First-principles data

Nb3CrC4 (space group Pm-3m, #221), -2% equibiaxial strain in (001) by DFT-HSE06 → net magnetization 0.30 μ_B/atom
Ga2Se2S (space group Cm, #8), -1.5% equibiaxial strain in (100) by rVV10 → lowest optical phonon frequency at Γ (imaginary shown as negative) 26.06 cm⁻¹
LuAlB2O6 (space group R-3, #148) by r2SCAN+D3(BJ)-ATM → average electronic part of the relative permittivity 3.201, direction-averaged n(0) 1.789, ne − no -0.073
La2Ga2Te3Se (space group Pm, #6) by DFT-PBEsol (remark: doubtful) → static εr 28.7
SrO2 (space group Cmcm, #63), uniaxial strain ε = -3% along [100] by HSE06+BSE → exciton binding energy (lowest direct state) 2.543 eV
Zr3P4 (space group I-43d, #220) by DFT-PBEsol → lowest optical phonon frequency at Γ (imaginary shown as negative) 121.2 cm⁻¹
CdAlSbSe (space group R3m, #160) by PBEsol+D3(BJ) → enthalpy of formation -0.29 eV/atom
VWMo2S6Se2 (space group P1) by DFT (LDA) → DOS near EF (about ±0.4 eV) 0.358 states/eV per atom
Co2NiAl (space group P4/mmm, #123), 3 GPa by revTPSS → theoretical VBM–CBM gap 0.00 eV
Ti2W (space group I4/mmm, #139) by DFT-HSE06 → DOS near EF (about ±0.2 eV) 1.119 states/eV per atom, average vF 3.347 10⁵ m/s
CaPdAlSi2 (space group I-4m2) by DFT-PBEsol (remark: without LO-TO splitting) → top zone-centre optical mode 453 cm⁻¹
CaAu (space group Cmcm, #63) by DFT-r2SCAN → DOS near EF (about ±0.2 eV) 0.559 states/eV per atom, average vF 5.516 10⁵ m/s
MoPd3 (space group Pmm2, #25) by DFT-r2SCAN → lattice parameter a 2.737 Å, lattice parameter b 4.488 Å, cell length c 4.851 Å, mass density 11.57 g/cc, nearest-neighbor distance averaged over all atoms 2.698 Å
Y2Pt2In (space group Immm, #71) by optB86b-vdW (remark: doubtful: it includes the strain energy of another functional's geometry) → enthalpy of formation -1.04 eV/atom
Ti2ZnSn (space group P4/mmm) by PET-MAD-S 1.6 (machine-learned potential) (remark: without LO-TO splitting) → top zone-centre optical mode 280 cm⁻¹
In2GaAl3P6 (space group P31m) by DFT-PBEsol → lowest optical phonon frequency at Γ (imaginary shown as negative) 76.38 cm⁻¹, average electronic part of the relative permittivity 9.428, direction-averaged n(0) 3.071, ne − no 0.064
Cs2CuAuBr6 (space group I4/mmm, #139), constrained to the Cs2CuAuI6 lattice by PBE0 → theoretical lowest direct bandgap 2.536 eV
ZrTi2SnS8 (space group P2/m, #10) by rVV10 → volume 21.6 Å3/atom
Ta4Au (space group I4/m, #87), (110) biaxial strain, ε∥ = +2%, ε⊥ = 0 by PET-OMAD-S (machine-learned potential) → lowest optical phonon frequency at Γ (imaginary shown as negative) 86.90 cm⁻¹
MgPt2Al (space group I4/mmm, #139) by DFT-r2SCAN → mass density 12.42 g/cc, nearest-neighbor distance averaged over all atoms 2.700 Å, lattice parameter a 4.095 Å, cell length c 7.039 Å, mean distance d_avg of the 12 nearest atoms from the Al site 2.765 Å
half-Heusler TiIrSb by DFT (LDA) → effective mass of electrons 0.62 m_e
ZnCd2C3N6 (space group C2/m, #12), +1% equibiaxial strain in (010) by DFT-PBEsol (remark: without LO-TO splitting) → top zone-centre optical mode 2014 cm⁻¹
V3PdCu (space group I4mm, #107) by DFT-HSE06 → theoretical VBM–CBM gap 0.00 eV
Cu3P (space group Pm-3m, #221) by DFT (LDA) → volume 19.5 Å3/atom [measured: Cu3P (P63cm): volume 12.61 Å³/atom (diffraction)]